First-principles data

1. In₃Al₃P₃Sb₂As(10-10) surface (space group P31m, No. 157), d_slab = 18.9 Å: B3LYP electron affinity 3.50 eV
2. Sn₂SiGeSe₄S₄, isolated sheet: DFT (LDA) electron affinity 5.97 eV
3. GaAl4As4Sb (space group R3m), (11-20) surface, 4.1 Å film: DFT-PBEsol electron affinity 3.78 eV
4. Ta₂O₅ (tantalum pentoxide) (space group Cmmm, No. 65), (010) facet, d_slab = 19.5 Å: DFT-r2SCAN electron affinity 4.49 eV; vs experimental value: Ta2O5 (phase not stated): electron affinity = 3.2 eV
5. In₃Se₂S (space group Cm, No. 8), isolated sheet, 1-layer slab: PBE0@PBE (remark: doubtful) electron affinity 3.88 eV
6. α-GeSe (space group Pnma), sheet, 1 layer: PBE0@PBE electron affinity 2.86 eV; vs experimental value: GeSe (Pnma): electron affinity = 4.27 eV (ionisation energy less the band gap)
7. YInN₂(001) surface (space group I4₁/amd, No. 141), d_slab = 9.3 Å: DFT-HSE06 (remark: doubtful: the step to a band edge, which was taken from another method's bands, may not hold here) electron affinity 3.48 eV
8. FeNiB₂(010) surface (space group P2₁/m, No. 11), d_slab = 7.5 Å: rev-vdW-DF2 (remark: doubtful) electron affinity 5.51 eV